First-principles data

Within PBE+D3(BJ), WNbS₃Se [P3m1, no. 156] is found to have a theoretical band gap of 0.00 eV.
sinoite (Si₂N₂O) (uniaxial strain ε = -1% along [001]) was studied in GGA-PBEsol, where its theoretical band gap equals 5.00 eV.
rock-salt InN [Fm3̄m, no. 225] ((001) in-plane biaxial strain of +1.5%) was studied in GFN1-xTB (tight binding), where its volume equals 14.7 Å³/atom. In the lab, unstrained InN (P63mc) shows a volume of 15.39 Å³/atom (diffraction).
Within Tersoff (force field), SiGe [P3m1, no. 156] is found to have an elastic constant C44 of 50.13 GPa.
Within PET-OMat-S (machine-learned potential), Ag₅PdSn₂ [Pmm2, no. 25] is found to have a lowest optical phonon at the zone centre (negative if imaginary) of 27.22 cm⁻¹.
Within DFT-LDA, Ga₃N₂As [Imm2, no. 44] (+4.5% shear, axes [100] and [010]) is found to have a density of states within about 0.2 eV of the Fermi level of 0.045 states/eV per atom, an energy relative to the unstrained cell of 4.215 meV/atom and a shear stress of 2.118 GPa.
Within DFT-LDA, alpha-Ti (uniaxial strain ε = +1.5% along [11̄00]) (remark: without LO-TO splitting) is found to have a highest zone-center phonon frequency of 202 cm-1.
Within GGA-PBEsol, Ga₅Al₂PAs₆ [R3m, no. 160] is found to have a mean electron effective mass of 0.05 m_e.